stibnite antimony sulfide [No. 62], nanosheet, 1 ML | LDA | hole effective mass (harmonic mean over directions): 1.353 m_e
hexagonal AuV<sub>4</sub>C<sub>3</sub> [No. 194] | LDA | mean density of states in a window of roughly ±0.4 eV centred on E<sub>F</sub>: 0.594 states/eV per atom
orthorhombic NiIrY<sub>2</sub>(110) surface [No. 38], film thickness 8.4 Å | PBEsol | electron work function: 3.56 eV
GeSe [R-3m], sheet, 1 layer | MVS (remark: doubtful) | ionization potential (IP): 6.29 eV; vs lab value: GeSe (orthorhombic (GeS-type, Pnma)): ionisation energy 5.47 eV (photoemission)
tetragonal Pd<sub>3</sub>Pt<sub>5</sub>(110) surface [No. 123], film thickness 7.8 Å | r2SCAN | surface energy: 1.94 J m⁻²
MgTiCu4 [P4/mmm], neutral Ti-on-Mg antisite, 24-atom cell | MS1 | mean density of states in a window of roughly ±0.4 eV centred on E<sub>F</sub>: 0.476 states/eV per atom | spin polarization around the Fermi energy: 11.77 % | highest spin magnetic moment among all atomic sites: 0.451 Bohr magnetons
tetragonal Cu<sub>2</sub>CaGeSe<sub>4</sub>(100) surface [No. 121], film thickness 15.2 Å | HSE06 | CBM depth below vacuum: 3.77 eV
monoclinic TaRb<sub>2</sub>F<sub>2</sub>Br<sub>4</sub> [No. 12] | PET-MAD-S 1.6 (machine-learned potential) | volume: 30.3 Å³ per atom
Ag<sub>2</sub>RuSc<sub>3</sub>, (110)-cut slab, approximately 9 Å thick, indexed in the unit cell of the ordered structure | HSE06 | calculated band-gap energy: 0.00 eV
tetragonal AlIr<sub>2</sub>W(110) surface [No. 123], film thickness 6.0 Å | r2SCAN+SOC (remark: doubtful: it includes the strain energy of another functional's geometry) | surface energy: 3.03 J m⁻²
Rb2O, (10-10) film, about 14 Å thick, with Cs for the outermost Rb | HSE06 | ionization potential (IP): 2.35 eV
CoNi3Cu3 [R3m] | MS1 | mean density of states in a window of roughly ±0.4 eV centred on E<sub>F</sub>: 0.573 states/eV per atom | spin polarization around the Fermi energy: -45.23 % | highest spin magnetic moment among all atomic sites: 1.868 Bohr magnetons
rhombohedral KNCO [No. 160] | r2SCAN+rVV10 | volume: 19.2 Å³ per atom
tetragonal CuZnAg<sub>8</sub>La<sub>10</sub> [No. 139] | PBEsol | volume: 25.9 Å³ per atom
rhombohedral IrLi<sub>6</sub>KO<sub>6</sub> [No. 166] | r2SCAN | a: 8.151 Å | cell length c: 7.108 Å; vs lab value: a = 8.196, c = 7.1 Å (stuffed α-Li6UO6 type)
tetragonal SnAgPd<sub>2</sub> [No. 123], Pd-site Au (next to 8 Pd and 4 Sn), 1/16 substitution | r2SCAN | a: 3.998 Å | cell length c: 8.505 Å | average distance from the dopant site to its 12 nearest neighbors: 2.868 Å | atomic volume change ΔΩ/Ω<sub>0</sub>: 0.646 %